Ga2 N3 Sc1 [P63mc]
functional: LDA
hole effective mass (harmonic mean over directions): 0.629 m₀

Cd3 Pb1 Se2 Te2 [Pm]
functional: LDA
formation energy: -0.36 eV atom⁻¹

double perovskite K2AgSbCl6, at 2 GPa
functional: PET-OMat-S (machine-learned potential)
lowest ω_opt(Γ) (< 0 if imaginary): -70.61 cm-1

O3 W1 [R-3c], on the lattice of TeO3
functional: PBE0@PBE
calculated direct gap Eg,dir: 3.788 eV
measured: unstrained O3 W1 (P21/c): smallest direct gap = 3.5 eV (direct optical gap, photoelectrochemical)

C4 V3 Zr1 [R-3m], on the lattice of ZrNb3C4
functional: PBEsol
DOS within ~0.2 eV of EF: 0.629 states/eV per atom

N3 Sc2 Y1 [P-3m1], on the lattice of Sc2InN3
functional: PBE
DOS within ~0.2 eV of EF: 0.024 states/eV per atom

C2 Nb1 Ta1 [R-3m], +3% uniaxial strain along [11-20], other dimensions held
functional: PBE
calculated band gap Eg: 0.00 eV

rock salt InN [Fm-3m]
functional: r2SCAN
remark: doubtful: it includes the strain energy of another functional's geometry
energy difference ΔE with respect to the wurtzite phase: 171.9 meV per atom

rutile TiO2, +2% uniaxial strain along [001]
functional: PBEsol
strain-induced change in total energy: 4.734 meV per atom
longitudinal stress in uniaxial tension (+) or compression (−): 7.276 GPa

O1 Pb1, 2D slab
functional: r2SCAN
CBM effective mass: 0.41 m₀

Ca2 Cu6 P5 [I4/mmm], +2% biaxial strain in the (001) plane
functional: PBE
atomic volume: 15.6 Å³/atom

Se3 Te1 W2, 2D slab, +3% uniaxial strain in its plane, at right angles to a shortest lattice vector
functional: HSE06@PBE
remark: doubtful
valence band maximum below the vacuum level: 5.35 eV

cubic perovskite BaMoO3, at 15 GPa
functional: r2SCAN
calculated band gap Eg: 0.00 eV

Ba1 Ca1 Cl2 F2 [R-3m]
functional: PBEsol
hole effective mass (harmonic mean over directions): 4.275 m₀

YZn [Pm-3m], on the lattice of LaZn
functional: MACE-MPA-0 (machine-learned potential)
polycrystalline P-wave velocity: 3.496 km/s
vt (polycrystal): 2.121 km/s
Debye characteristic temperature from elastic data: 233.7 K
measured: YZn (Pm-3m): Debye temperature = 307 K (from the elastic constants, on a single crystal)

Mg3 O4 Zn1 [Pm-3m], +2% biaxial strain in the (001) plane
functional: r2SCAN
atomic volume: 9.6 Å³/atom